Computed values

formula & symmetry & case & method & remark & result & measured \\
\hline
CaFe$_4$Sb$_{12}$ skutterudite & - & substitutional lead impurity at the antimony site, 1 in 24 & PBEsol & - & DOS within ~0.4 eV of E$_F$ 0.718 states/eV per atom; spin polarization near E$_F$ -43.56 %; net magnetic moment of the simulation cell (spin only) 4.471 μ_B; largest local magnetic moment (spin contribution) 0.705 μ_B & - \\
Y$_3$Sc$_4$AlN$_8$ & P2 & - & GW (G₀W₀@r2SCAN) & - & calculated maximum gap around the Fermi energy 0.796 eV; calculated electronic gap between occupied and empty levels 0.796 eV & - \\
Hf2CoSi2 & C2/m & Bi substituting for Si (next to 3 Co, 5 Hf and 1 Si), 1 in 12 & PBEsol & - & DOS within ~0.4 eV of E$_F$ 0.581 states/eV per atom & - \\
Zr2TiSe3Te3 & P3m1 & - & HISS & doubtful: the average over energy may be far from the value at the Fermi level itself, and can even change the other way & DOS within ~0.4 eV of E$_F$ 0.141 states/eV per atom & - \\
r-BN & R3m & - & HSE06 & - & calculated maximum gap around the Fermi energy 5.419 eV; calculated electronic gap between occupied and empty levels 5.419 eV & optical gap = 5.95 eV (3-layer polytype, 8 K, micro-photoluminescence) \\
K2In2I5Br & P1 & - & PET-OMAD-S+D3(BJ) (machine-learned potential) & - & E$_{form}$ -1.2 eV atom⁻¹ & - \\
ZrSnS$_2$Te$_2$ & Pm & 2D slab, 5 layers & HSEsol & - & DOS within ~0.2 eV of E$_F$ 0.203 states/eV per atom & - \\
CuHg$_2$GaSe$_4$ & I$\bar{4}$2m & neutral selenium monovacancy, 32-atom cell, from the pure elements & PET-OMat-S+D3(BJ) (machine-learned potential) & - & defect formation enthalpy ΔH$_f$ 1.8 eV & - \\
MgPb$_4$Se$_5$ & C2/m & (100) slab, 12.2 Å film & HSEsol & - & ionization potential 4.7 eV & - \\
ZnTiF6 & P-31c & Al substituting for Ti, 1 in 6 & HSE06 & - & calculated maximum gap around the Fermi energy 5.825 eV; calculated electronic gap between occupied and empty levels 0.767 eV; net magnetic moment of the simulation cell (spin only) 1 μ_B; largest local magnetic moment (spin contribution) 0.150 μ_B & - \\
Nb$_2$CSi & P6$_3$/mmc & (11$\bar{2}$0) slab, 8.0 Å film & HSE06 & doubtful: it includes the strain energy of another functional's geometry & surface energy 2.7 J m-2 & - \\
Ca$_2$AlF$_8$ & - & slab cut parallel to the (100) plane, about 13 Å thick (on the ordered crystal's own axes), with Ba for the outermost Ca & PBEsol & doubtful: the cells may differ in a second way, such as a distortion that only some of them made, so their differences needn't come from the stated change & DOS within ~0.2 eV of E$_F$ 0.942 states/eV per atom & - \\